Calculated properties

| Compound | Space group | Case | experiment | Theory | Remark | Result |
|---|---|---|---|---|---|---|
| orthorhombic TlTaS₃ | Pnma, no. 62 | - | band gap 0.78 eV (chain structure of edge-sharing double octahedra, powder, optical measurement) | optB86b-vdW | - | theoretical energy gap 0.38 eV |
| tetragonal Sr₃Cu₂Sc₂O₅S₂ | I4/mmm, no. 139 | - | a = 4.07, c = 26.02 Å (powder X-ray diffraction) | r2SCAN | - | a-axis length 4.066 Å; c-axis lattice parameter 25.924 Å |
| cotunnite-type BaI₂ | - | - | volume 42.18 Å³/atom (diffraction) | HSEsol | - | average volume per atom 40.9 Å^3/atom |
| rock-salt TmAs | Fm-3m | on the r2SCAN structure | - | LAK | 4f levels left out | theoretical energy gap 0.00 eV |
| η-AuSn4 | Ccce | - | AuSn4 (phase not stated): formation enthalpy -9.25 kcal/mol (298.15 K) | PET-OMat (a learned potential that was trained on PBE), at its own relaxed structure and not DFT's | - | formation energy per atom -0.09 eV per atom |
| B2 ScIr | Pm-3m, no. 221 | - | a = 3.206 Å (diffraction) | revPBE+D3 | - | a-axis length 3.174 Å |
| NaCl-type CaSe | - | - | highest zone-centre phonon 168 cm⁻¹ (single crystal, infrared reflection) | vdW-DF-cx | without LO-TO splitting | maximum zone-center phonon frequency (no LO-TO splitting) 184 cm⁻¹ |
| triclinic ZnMoO₄ | - | - | static permittivity 8.67 (ceramic, microwave frequency) | BLYP | - | static relative permittivity 9.6 |
| Sr(N3)2 | Fddd | - | formation enthalpy 1.7 kcal/mol, or 0.0105 eV/atom | LDA | - | formation energy per atom -0.48 eV per atom |
| monoclinic LaVI₅O₁₆ | P2₁/c, no. 14 | - | - | HSE06+D3 | - | a-axis length 7.390 Å; unit cell dimension b 17.899 Å; c-axis lattice parameter 12.490 Å; crystallographic angle β 124.19 degrees |
| monoclinic ZnWO₄ | P2/c, no. 13 | - | - | HSE06+D3 | the highest of several in any direction | long-wavelength LO phonon frequency ωLO 938 cm⁻¹ |
| scheelite-type PbMoO₄ | - | - | - | r2SCAN0 | - | highest vibrational frequency at Γ including longitudinal-transverse optical splitting 939 cm⁻¹ |
| karrooite (MgTi₂O₅) | Cmcm, no. 63 | single point on the r2SCAN geometry | band gap 3.4 eV (pseudobrookite) | LC-ωPBE | - | theoretical energy gap 9.88 eV |
| PdIn | Pm-3m | - | - | PBE+D3 | - | longitudinal velocity of sound 4.09 km/s; shear wave velocity 1.82 km/s; Debye temperature θD 230 K |
| beta-SeCl₄ | - | - | - | r2SCAN+rVV10 | - | a-axis length 16.237 Å; unit cell dimension b 9.946 Å; c-axis lattice parameter 14.594 Å; crystallographic angle β 116.78 degrees |
| hexagonal PbTaSe₂ | P-6m2, no. 187 | - | Debye temperature 145 K (single crystal, calorimetric, low-temperature heat capacity) | OFR2 | - | longitudinal velocity of sound 3.24 km/s; shear wave velocity 1.54 km/s; Debye temperature θD 157 K |
| orthorhombic Ba₄Ru₃O₁₀ | Cmce, no. 64 | - | - | r2SCAN | - | E_coh 5.43 eV per atom |
| L21 Pd₂TiIn | - | - | - | r2SCAN | - | formation energy per atom -0.61 eV per atom |
| triclinic Fe₂B₂O₅ | P-1, no. 2 | - | - | r2SCANh | in its own antiferromagnetic order | total magnetic moment per atom 0.00 μ_B/atom |
| alpha-CsCl | - | at the r2SCAN+rVV10 geometry | band gap 8.3 eV (CsCl type, mostly low-temperature values) | LC-ωPBE | - | theoretical Eg (direct) 12.06 eV |
| ferroelectric Sn₂P₂S₆ | - | - | a = 9.378, b = 7.488, c = 6.513 Å (ferroelectric monoclinic Pn, Pn setting, x-ray diffraction, on the paper's own axes) | HSE06 | it relaxed far from the starting structure | a-axis length 6.595 Å; unit cell dimension b 7.702 Å; c-axis lattice parameter 12.030 Å; crystallographic angle β 124.13 degrees |
| cubic Ca₃Cr₂Si₃O₁₂ | Ia-3d, no. 230 | - | shear modulus 92 GPa (uvarovite, garnet, single crystal, 298 K), C11 304 GPa (uvarovite, garnet, single crystal, 298 K), C12 91 GPa (uvarovite, garnet, single crystal, 298 K) | revTPSS | - | orientation-averaged shear modulus G 88.1 GPa; E_iso 222 GPa; ν_iso 0.258; elastic tensor component C11 291 GPa; elastic tensor component C12 83.4 GPa; elastic tensor component C13 83.4 GPa |
| CdCl2 | R-3m | - | volume 24.94 Å³/atom (diffraction) | PBE | - | average volume per atom 29.6 Å^3/atom |
| pyrite-type MnS₂ | - | - | ordered moment 5 μB (for Mn, 4.2 K) | revTPSS | - | Mn spin moment 4.05 Bohr magnetons |
| monoclinic KEuSiS₄ | P2₁, no. 4 | - | - | optB86b-vdW | - | Eu spin moment 6.38 Bohr magnetons |
| monoclinic TaPt₃ | P2₁/m, no. 11 | - | - | PBE0 | - | a-axis length 4.890 Å; unit cell dimension b 5.548 Å; c-axis lattice parameter 9.300 Å; crystallographic angle β 100.76 degrees |
| IrAs3 | Im-3 | - | volume 18.97 Å³/atom (diffraction) | HSE06+D3 | - | average volume per atom 18.4 Å^3/atom |
| Ti3AlC2 | P63/mmc | - | - | revPBE+D3 | - | elastic tensor component C33 335 GPa; elastic tensor component C44 143 GPa; elastic tensor component C66 153 GPa |
| SrB6 | Pm-3m | on the HSE06 structure | band gap 1.0 eV (cubic hexaboride (CaB6 type), 20 K, ARPES) | QSGW with the vertex | - | theoretical Eg (direct) 0.85 eV |
| rutile MnF₂ | P4₂/mnm, no. 136 | - | - | optB86b-vdW | in its own antiferromagnetic order | total magnetic moment per atom 0.00 μ_B/atom |
| gamma′-Fe₄N | - | - | saturation moment per atom 1.8 μB (approximate, magnetometer) | revPBE+D3 | - | total magnetic moment per atom 1.98 μ_B/atom |
| cubic Ce₃Pd₃Bi₄ | I-43d, no. 220 | - | - | r2SCAN+rVV10 | - | E_coh 4.54 eV per atom |